Experimentally, Se2Ti (P-3m1) has a band gap of 0.07 eV. With r2SCAN+rVV10, we obtain for 1T-Se2Ti a calculated energy band gap of 0.00 eV.